Simulation summary

LaAlGe [P63/mmc], Hf substituting for La (site 1 of 2), 1 in 12 by optB88-vdW → density of states within about 0.4 eV of the Fermi level 0.346 states/eV per atom
AlCu7 [R-3m, #166] by PBEsol → density of states within about 0.2 eV of the Fermi level 0.310 states/eV per atom
AgW6, (110)-oriented slab, ≈8-Å-thick layer, film plane {521} in the underlying cubic frame, outermost W exchanged for Ta by PBEsol → calculated band gap 0.00 eV
eta-Sn4Au [Ccce, #68] by PET-MAD-S 1.6 (machine-learned potential) → volume 25.6 Å³/atom; vs experiment: Sn4Au (Aea2): volume = 24.84 Å³/atom (diffraction)
Hg3Zn2Te5 [R3m], (11-20) surface, 6.7 Å film by N12 → electron affinity 3.73 eV
beta-Li3TaO4 [C2/c] by GW (G0W0@r2SCAN) → calculated widest gap near the Fermi level 6.977 eV, calculated gap between filled and empty levels 6.977 eV; vs experiment: smallest direct gap = 4.85 eV (diffuse reflectance)
CrMgRb2H6 [P-3m1, #164] by HSE06 → net magnetic moment 0.20 μB/atom
ordered Ta0.0625Nb0.9375 [Cmmm, #65] by r2SCAN → lattice constant a 6.625 Å, lattice constant b 9.309 Å, lattice constant c 9.338 Å
Cu4NiPd [P4/mmm, #123], (110)-oriented surface, 9.4 Å slab by BEEF-vdW → work function 4.98 eV
Ca3Zn [Cmcm], neutral Zn interstitial, 24-atom cell by r2SCAN+D3(BJ) → density of states within about 0.4 eV of the Fermi level 0.913 states/eV per atom
WTiB2 [Amm2, #38] by HSE06 → calculated band gap 0.00 eV
HgZn3Cd2S3Se3 [Cm, #8] by r2SCAN → onset of strong absorption (10 per μm) 2.682 eV, reflectance at 589 nm 22.25 %, refractive index at 589 nm 2.749, extinction coefficient at 589 nm 0.296, refractive index at 193 nm 2.237, extinction coefficient at 193 nm 2.043
RaBr4 [P-1, #2] by MS2 (remark: doubtful: it includes the strain energy of another functional's geometry) → formation energy -1.47 eV/atom
Cu2PdSc4Mg [R-3m, #166], (11-20)-oriented surface, 11.7 Å slab by HSE06 → work function 3.65 eV
PtMg4Si2 [R-3m, #166], (11-20)-oriented surface, 6.6 Å slab by PBEsol → density of states within about 0.2 eV of the Fermi level 0.439 states/eV per atom
half-Heusler HfPtPb [F-43m], (110) surface, 11.3 Å film by r2SCAN → surface energy 1.62 J/m2
Mo6MnTe6 [C2/m], neutral O interstitial, 26-atom cell, from the pure elements by HSE06 (remark: not the ground state; doubtful: it includes the strain energy of another functional's geometry) → formation energy 0.01 eV
rock-salt PbTe, Nb_Pb, 1/16 substitution by AM05 (remark: doubtful) → substitution energy 2.23 eV
BiBa2 [I4/mmm, #139], As_Bi, 1/10 substitution by r2SCAN+SOC (remark: doubtful: it includes the strain energy of another functional's geometry) → substitution energy -0.12 eV
Ru2CoPtAl4 [Cmmm], neutral Pt-on-Ru antisite, 32-atom cell, from the pure elements by HSE06 (remark: doubtful: it includes the strain energy of another functional's geometry) → formation energy -1.13 eV
Na2KP [Fm-3m, #225], (110)-oriented surface, 12.7 Å slab by HSE12s → ionization energy 3.21 eV
In6AsSb5 [Amm2, #38], In_Sb^{×} (next to 6 In and 2 Sb), 24-atom supercell, elemental reference states by MS0 (remark: doubtful: it includes the strain energy of another functional's geometry) → formation energy 0.15 eV
IrTaSi [Pnma, #62], C_i^{×}, 24-atom supercell, elemental reference states by r2SCAN+SOC (remark: doubtful: it includes the strain energy of another functional's geometry) → formation energy 2.16 eV
NbMo2VS8 [Cm, #8], v_S^{×} (site 8 of 8), 24-atom supercell by rVV10 → density of states within about 0.4 eV of the Fermi level 0.482 states/eV per atom